DFT results

r²SCAN+rVV10 run on CsNpSnSe3 in P21/m finished: Np atomic magnetic moment μ(Np) = 3.72 Bohr magnetons
DFT-r2SCAN run on HfGa₂Al in I4̄m2, #119 finished: average Bader charge of Hf = 1.17 e, average Bader charge of Ga = -0.82 e, average Bader charge of Al = 0.46 e
DFT-r2SCAN run on Sc₃PdAl₃Ge₂ in P6̄2m, #189 finished: per-atom electron population of the occupied Sc(3d) states = 1.9, Sc 3d-band center vs. EF (occupied states) = -2.30 eV, per-atom electron population of the occupied Pd(4d) states = 9.3, Pd 4d-band center vs. EF (occupied states) = -4.59 eV, per-atom electron population of the occupied Al(3p) states = 2.3, Al 3p-band center vs. EF (occupied states) = -3.95 eV
DFT-r2SCAN run on Sc₄MgGa₃ in R3̄m, #166 finished: N(EF) = 0.51 per eV per atom
r²SCAN+rVV10 run on Rb₅H₄At in C2/m, #12 finished: conduction-band density-of-states effective mass = 1.2 mₑ, conduction-band effective DOS at 300 K = 3.1e+19 per cm³, energy of the next conduction band above the lowest one = 0.45 eV, effective mass of holes = 3.0 mₑ, hole density-of-states effective mass = 3.7 mₑ, effective density of states for holes at T = 300 K = 1.8e+20 per cm³
DFT-r2SCAN run on Y4MgZnAl2 in R-3m finished: imaginary part of the interband dielectric function at 3 eV = 14, imaginary part of the interband dielectric function at 5 eV = 4.4
DFT-r2SCAN run on Sm₃Tb₅N₈ in R3̄m, #166 finished: average electron effective mass = 0.16 mₑ
DFT-r2SCAN run on Sc₄CSe₂S in P2/m, #10 finished: bare plasma frequency ωpl = 3.03 eV, root mean square (RMS) electron velocity on the Fermi surface = 4.22 ×10⁵ m/s, ρ·λ = 24.1 ×10⁻¹⁶ Ω m², smallest principal plasma frequency = 2.46 eV, Drude plasma energy (maximum over directions) = 3.39 eV, electrical resistivity times electron mean free path (ρ·λ) for transport along the best axis = 19.7 ×10⁻¹⁶ Ω m²
DFT-r2SCAN run on LaZr₂Pd₉ in P4/mmm, #123 finished: bare plasma frequency ωpl = 3.32 eV, root mean square (RMS) electron velocity on the Fermi surface = 7.79 ×10⁵ m/s, ρ·λ = 36.2 ×10⁻¹⁶ Ω m², smallest principal plasma frequency = 3.13 eV, Drude plasma energy (maximum over directions) = 3.42 eV, electrical resistivity times electron mean free path (ρ·λ) for transport along the best axis = 32.0 ×10⁻¹⁶ Ω m²
DFT-r2SCAN run on GaF₃ in Fd3̄m, #227 finished: cell volume per atom = 15.9 Å3/atom; vs experiment: GaF3 (R-3c): volume = 11.77 Å³/atom (293 K, diffraction)
r²SCAN+U run on MgNi₂O₄ in I4₁/amd, #141 finished: magnitude of CQ(Ni) = 18.8 MHz, position of the highest-frequency peak in the nickel NQR spectrum = 9.54 MHz, zz component of the O electric-field-gradient tensor in its principal axis system = -6.12 ×10²¹ V/m², asymmetry parameter η of the O EFG tensor = 0.24, magnitude of CQ(O) = 3.79 MHz, position of the highest-frequency peak in the oxygen NQR spectrum = 1.12 MHz
r²SCAN + SOC run on AcH₂Br in P3̄m1, #164 finished: r2SCAN Eg w/ SOC = 3.28 eV